Computed values

crystal & symmetry & theory & volume [Å³/atom] & measured \\
\hline
SiC6N4H8F6 & Cmmm & r2SCAN+rVV10 & 9.0 & volume 9.47 Å³/atom (293 K, diffraction) \\
B33 ZrPt & - & r²SCAN & 19.1 & ZrPt (Pm-3m): volume 18.13 Å³/atom (diffraction) \\
Cs2NaCu2Cl6 & C2/m & r2SCAN+rVV10 & 28.0 & - \\
Mn3Fe5 & Pmm2 & r²SCAN & 12.4 & - \\
CrNi2Rh & Pmm2 & r²SCAN & 11.9 & - \\
SrPt6Ga12 & R-3m & r²SCAN & 17.2 & - \\
CsRbP3 & Fmmm & r2SCAN+rVV10 & 33.3 & - \\
MgSn3 & P63/mmc & r²SCAN & 25.5 & - \\
Na2CdPdCl6 & P1 & r2SCAN+rVV10 & 24.0 & - \\
C14H26CdN2O12 & P-1 & r2SCAN+rVV10 & 8.9 & - \\
RbTlTcBr6 & C2/c & r2SCAN+rVV10 & 35.8 & - \\
MgHf2Zr & P4mm & r²SCAN & 22.6 & - \\